Substitutional tin on the gallium site (Sn_Ga) in AlAsGaSb (space group Pmm2, #25) (1 of 8 replaced) was studied in PBEsol, where its ΔE_sub equals 0.85 eV.
Within PBE, LuNbO4 (space group P2/c) is found to have an a of 5.048 Å, a b-axis lattice constant of 5.411 Å, a unit-cell edge length c of 5.224 Å, a crystallographic density D_x of 7.758 g/cc, an average nearest-neighbor distance ⟨d_NN⟩ of 1.963 Å and an angle between the a and c axes of the conventional cell of 95.31 deg.
theta-Al2O3 (001) (10.9 Å thick film) was studied in LDA, where its calculated E_gap equals 2.90 eV. When bulk Al2O3 (θ, C2/m) is measured, the band gap is 7.4 eV.
Substitutional aluminum on the silicon site (Al_Si) (next to 1 Ge and 3 Si) in GeSi (space group R3m, #160) (+0.5% biaxial strain in the (0001) plane (cubic {111}), 1 in 16 substituted) was studied in PBE (remark: doubtful: it includes the strain energy of another functional's geometry), where its ΔE_sub equals 0.50 eV.
Within PBEsol, the (001) surface of BaAg2TiSe4 (space group I222) (8.4 Å film) is found to have a conduction band minimum below the vacuum level of 4.36 eV.
Within PBE, LiMg2Ga (space group Fm-3m) is found to have a DOS within ~0.4 eV of E_F of 0.187 states/eV per atom.
Within PBEsol, NiPdSi4 (11-20) (space group R-3m, #166) (3.9 Å thick film) is found to have a surface energy of 1.23 J/m^2.
Within PBEsol, CdMg3O6Zn2 (space group P3m1, #156) is found to have a crystallographic density D_x of 5.667 g/cc, an average nearest-neighbor distance ⟨d_NN⟩ of 2.136 Å, an a of 3.044 Å, a unit-cell edge length c of 15.04 Å, a Mg–neighbour distance averaged over the 6 closest atoms of 2.119 Å and a Cd–neighbour distance averaged over the 6 closest atoms of 2.321 Å.
A (110)-oriented film of CdTe (approx. thickness 9 Å, Se instead of the outermost Te) was studied in PBE, where its conduction band minimum below the vacuum level equals 4.37 eV.
A sheet of NiGa2S4 was studied in PBE, where its ionization potential (IP) equals 4.48 eV.
A (110)-oriented film of AsIn (approx. thickness 9 Å, N instead of the outermost As) was studied in HSE03 (remark: doubtful: the gap is so narrow that the bands may be crossed or inverted), where its calculated E_gap equals 0.10 eV.
MgO2Zn (11-20) (space group R-3m, #166) (7.5 Å thick film) was studied in PBEsol, where its calculated min. direct gap equals 0.946 eV. Experiment gives MgO2Zn (alloy, P63mc) a band gap of 4.5 eV (film).
C4HfMo2Ti (010) (space group C2/m, #12) (6.2 Å thick film) was studied in PBE, where its DOS within ~0.2 eV of E_F equals 0.553 states/eV per atom.
Within PBE0@PBE, a 2D slab of orthorhombic Sb2Se3 (1-layer) is found to have a calculated min. direct gap of 2.044 eV. As measured, bulk Sb2Se3 (orthorhombic, Pnma) has a smallest direct gap of 1.17 eV (298 K).
Cd3MgO4 (space group Pm-3m, #221) was studied in PBE+D3, where its G_H equals 53.80 GPa, its Young's modulus E in the Hill approximation equals 141.6 GPa, its Poisson's ratio (Voigt–Reuss–Hill average) equals 0.316, its longitudinal sound velocity v_l (polycrystalline) equals 5.395 km s⁻¹, its shear sound speed (polycrystalline) equals 2.796 km s⁻¹ and its Θ_D (elastic) equals 398.0 K.
A 2D slab of Ag2Cl6Re (space group R-3, #148) (1-layer) was studied in LDA, where its ionization potential (IP) equals 6.33 eV.
Within PBEsol, the (001) surface of TaGe2 (space group Fddd) (4.4 Å film) is found to have a DOS within ~0.2 eV of E_F of 0.568 states/eV per atom.
CP4Zr4 (space group I4/mmm, #139) was studied in PBEsol, where its a equals 4.586 Å, its unit-cell edge length c equals 20.18 Å, its crystallographic density D_x equals 3.919 g/cc, its average nearest-neighbor distance ⟨d_NN⟩ equals 2.438 Å and its shortest interatomic contact equals 2.293 Å.
Within LDA, MoSi4W (space group Imma, #74) is found to have a DOS within ~0.4 eV of E_F of 0.123 states/eV per atom.
Within r2SCAN, a sheet of YZrCl2 (remark: doubtful) is found to have a DOS within ~0.4 eV of E_F of 0.588 states/eV per atom.
Within PBEsol, substitutional antimony on the zinc site (Sb_Zn) (site 3 of 6) in S4SeTeZn6 (space group P3m1, #156) (1 of 18 replaced) is found to have an a of 3.891 Å, a unit-cell edge length c of 19.71 Å, a mean distance between the dopant and its 4 nearest neighbours of 2.830 Å and a volume change per atom of 1.975 %.
The (010) surface of NiSb2 (space group Pnnm) (6.3 Å film) was studied in LDA, where its electron work function equals 4.59 eV.
Within HSE06, HfO2 (space group Pca2_1, #29) is found to have a calculated min. direct gap of 6.164 eV. When HfO2 (phase not stated) is measured, the smallest direct gap is 5.9 eV.
NiW3 (111) (space group Pm-3m, #221) (6.7 Å thick film) was studied in PET-OMat-S (machine-learned potential), where its surface energy equals 2.76 J/m^2.